First-principles data

With PET-OMat-S (machine-learned potential), we obtain for a HfZrCN(110) slab in P4/mmm (9.2 Å thick film) a γ_surf of 1.3 J/m².
With r2SCAN, we obtain for Fe6Co4NiPt in C2/m a net magnetization of 2.1 μB/atom.
With PBE, we obtain for a Hf4CN(100) slab in Cmmm (7.6 Å thick film) a N(E) within ~0.2 eV of E_F of 0.836 states/eV per atom.
Calculations on a sheet of In2TeSe in R3m (2 layers) with PBE+D3(BJ) yield a mean nearest-neighbor separation of 2.755 Å, an out-of-plane distance between the outermost atoms of 14.13 Å and an average spacing between adjacent layers of 8.775 Å.
Calculations on a sheet of Nb3Br8 in R-3m (2 layers) with PBE+D3(BJ) yield an ionisation energy of 4.5 eV.
Calculations on Sn2GeN4 in P21/m with PBEsol yield a D_calc of 5.733 g/cm^3, a mean nearest-neighbor separation of 1.922 Å, an a of 8.519 Å, a b lattice parameter of 3.308 Å, a unit-cell parameter c of 8.605 Å and a conventional unit cell angle β of 119.0 deg.
Calculations on N-site O (O_N) (next to 1 Ge and 2 Si) in ordered Ge0.5Si2.5N4 in I-4 (1 out of 16) with MACE-MPA-0 (machine-learned potential) yield a substitution energy of -2.0 eV.
Calculations on Na3WN3 in Cc with LAK (remark: doubtful: it includes the strain energy of another functional's geometry) yield a formation energy per atom of -0.7 eV per atom. In experiments on Na3WN3 (Cc), the formation enthalpy is -358.7 kJ/mol (high-temperature calorimetry).
Calculations on ordered W0.5Mo0.5Ge0.5Si1.5 in P4mm with LDA yield a N(E) within ~0.4 eV of E_F of 0.149 states/eV per atom.
Calculations on Sb-site Pb (Pb_Sb) in Ge2InSbSe5 in P3m1 (1 out of 4) with LDA yield a computed ε(lowest unoccupied) − ε(highest occupied) of 0.000 eV.
Calculations on a Ta2NbC3(100) slab in C2/m (13.3 Å thick film) with r2SCAN (remark: doubtful: it includes the strain energy of another functional's geometry) yield a γ_surf of 1.5 J/m².
With r2SCAN, we obtain for a rock-salt ZrN(001) slab in Fm-3m (15.9 Å thick film) (remark: doubtful: the k-mesh, or the interpolation on it, may be too coarse) a workfunction of 2.1 eV. Experimentally, ZrN (Fm-3m) has a work function of 3.9 eV.